crystal, space group, case, functional, remark, result, experimental value
Cd3Hg3S4Se2, #1, "(1,1) superlattice", DFT-PBEsol, doubtful: two programs disagree under PBEsol, extinction coefficient κ (λ = 589 nm) 0.633, -
FeGaMn2, #123, -, PET-OMat-S (machine-learned potential), doubtful: it relaxed to a cell whose proportions differ from the given one's by over 8%, incompressibility 138 GPa, -
MoWB, P4/nbm, 2 + 2 superlattice, DFT-r2SCAN, -, volume per atom 12.2 Å3/atom, -
AgBr2Cu2I2, #111, "(2,2) superlattice", PET-MAD-S 1.6 (machine-learned potential), -, G_VRH 6.47 GPa; VRH-averaged elastic modulus E 17.59 GPa; second-order elastic constant C11 28.33 GPa; second-order elastic constant C12 20.43 GPa; second-order elastic constant C13 17.60 GPa; second-order elastic constant C33 23.34 GPa, -
AlCu2Nb, #123, -, RPA@PBEsol, doubtful: it includes the strain energy of another functional's geometry, enthalpy of formation -0.13 eV/atom, -
C2N2NbVZr2, #25, "(1,1) superlattice", r2SCAN-L, doubtful: it includes the strain energy of another functional's geometry, enthalpy of formation -1.06 eV/atom, -
CdKO2Tl, #107, -, DFT-HSE06, -, D_calc 5.765 g/cm³; average nearest-neighbor distance ⟨dNN⟩ 2.159 Å; a-axis lattice constant 4.111 Å; c-axis length 13.22 Å; average bond length from Tl to its 5 closest atoms 2.816 Å, -
AgCuHfSn4Zr, #6, "(2,2) superlattice", PET-OMat-S (machine-learned potential), -, incompressibility 88 GPa, -
Sb2SSe2, -, "sheet, two layers, parallel, Se over Se", r2SCAN+D4, -, ionisation energy 5.44 eV, -
AgSbSe, Pnma, -, LAK, doubtful: it includes the strain energy of another functional's geometry, enthalpy of formation -0.18 eV/atom, -
cubic perovskite BaNbO3, #221, -, BEEF-vdW, -, volume per atom 14.1 Å3/atom, volume = 13.18 Å³/atom (diffraction)
H2KO6RbS2, #2, "(2,2) superlattice", MACE-MPA-0+D3(BJ) (machine-learned potential), -, incompressibility 21 GPa, -